crystal, space group, system, theory, remark, result, experiment
HfNb3Si4, Pmmm, -, GGA-PBEsol, -, a 3.591 angstrom; lattice constant b 4.644 angstrom; c lattice constant 7.577 angstrom; mass density 7.485 g/cm³; average nearest-neighbor distance ⟨dNN⟩ 2.601 angstrom; shortest Si–X distance (X in the first shell) 2.583 angstrom, -
Sn5MgO6, P4mm, -, optB88-vdW, doubtful: it includes the strain energy of another functional's geometry, formation enthalpy -1.68 eV atom⁻¹, -
Zr₃CN₂, C2/m, -, MACE-MPA-0 (machine-learned potential), -, lowest q = 0 optical phonon frequency ν_opt (minus sign if imaginary) 119.6 1/cm, -
La2PbTiO6, R-3, "+3.6% biaxial strain in the (0001) plane, other dimensions held", DFT-LDA, -, calculated E_gap 2.04 eV, -
BiSbSTe2, Pm, +2.25% biaxial strain in the (001) plane, GGA-PBEsol, -, first-shell Sb bond distance (max.) 2.770 angstrom; strain component in the direction normal to (001) -2.975 %, -
Hf₂TiN₃ (hafnium titanium nitride), P3̄m1, (0001) plane strained biaxially by +1.5%, GGA-PBE, -, a 3.207 angstrom; c lattice constant 7.567 angstrom; mass density 11.01 g/cm³; average nearest-neighbor distance ⟨dNN⟩ 2.229 angstrom; shortest N–X distance (X in the first shell) 2.212 angstrom; first-shell N bond distance (max.) 2.283 angstrom, -
intermetallic RuPt, P4/mmm, (001) plane strained biaxially by -0.8%, WC, without LO-TO splitting, highest Γ-point phonon frequency 213 1/cm, -
intermetallic Fe₃Pb, Fm3̄m, -, GGA-PBEsol, doubtful: it includes the strain energy of another functional's geometry, formation enthalpy 0.40 eV atom⁻¹, -
BaTaO₃ (barium tantalum oxide), Pm3̄m, (111) plane strained biaxially by +2%, DFT-LDA, -, calculated E_gap 0.00 eV, -
MnCoFe₄O₈ (manganese cobalt iron oxide), F4̄3m, -, r²SCAN, -, highest spin moment of any atom 4.260 μB, -
Cu₂Ta₂O₇ (copper tantalum oxide), C2, -, rSCAN, -, highest spin moment of any atom 0.658 μB, -
CuFeV₂O₇ (copper iron vanadium oxide), C2, (010) plane strained biaxially by +0.8%, GGA-PBEsol, -, magnetic moment 0.45 μB per atom, -
rock-salt cadmium(II) sulfide, Fm3̄m, at a pressure of 3 GPa, GGA-PBE, -, "relative permittivity εr (electronic contribution, averaged over directions) 8.994; zero-frequency electronic refractive index (directional average) 2.999; ne − no 0.000", "CdS (P63mc) at ambient pressure: size of the birefringence 0.017 (single crystal, at 1400 nm); CdS (wurtzite, P63mc) at ambient pressure: electronic permittivity 5.2 (averaged), refractive index 2.529"
rhombohedral perovskite lanthanum aluminum oxide, -, -, SevenNet-l3i5 (machine-learned potential), -, volume 11.1 Å³/atom, volume 11.05 Å³/atom (diffraction)
KAgO₂ (potassium silver oxide), Cmcm, -, DFT-LDA, -, calculated E_gap 0.92 eV, -
HfZrTi₂O₈ (hafnium zirconium titanium oxide), C222, +1.2% uniaxial deformation along [001], MACE-MPA-0 (machine-learned potential), -, volume 13.2 Å³/atom, -